{"formula": "Ta3WMo2 (1 0 1)", "sg": "P4/mmm", "case": "9.1 Å thick", "xc": "PET-MAD-S 1.6 (machine-learned potential)", "surface energy per unit area [J m⁻²]": 3.32}
{"formula": "AlB2-type NbB2", "sg": "P6/mmm", "case": "Fe at the Nb position, sublattice concentration 1/8", "xc": "r2SCAN", "unit-cell parameter a [Å]": 3.085, "lattice parameter c [Å]": 3.321, "mean distance between the dopant and its 12 nearest neighbours [Å]": 2.416, "per-atom volume change ΔV/V0 [%]": -1.063}
{"formula": "Ir8In (1 1 0)", "sg": "I4/mmm", "case": "11.6 Å thick", "xc": "PBEsol", "average DOS within approximately ±0.2 eV of the Fermi level [states/eV per atom]": 1.222}
{"formula": "YSc4", "sg": "I4/m", "xc": "HSE06", "computed band-gap energy [eV]": 0.00}
{"formula": "RuPd3Si4", "sg": "Pm", "xc": "r2SCAN", "computed band-gap energy [eV]": 0.00}
{"formula": "wurtzite-stannite Cu2MnGeS4", "xc": "r2SCAN+rVV10", "computed largest gap near EF [eV]": 0.763, "computed E_gap (HOMO-LUMO) [eV]": 0.763, "expt.": "optical gap = 2.21 eV (from a fit that takes the gap as direct, at an unstated temperature, by diffuse reflectance, on a powder)"}
{"formula": "Hf2TiCrN4", "sg": "I-4m2", "xc": "HSE03", "computed band-gap energy [eV]": 0.00}
{"formula": "LiB6C", "sg": "Amm2", "xc": "PBEsol", "incompressibility [GPa]": 202}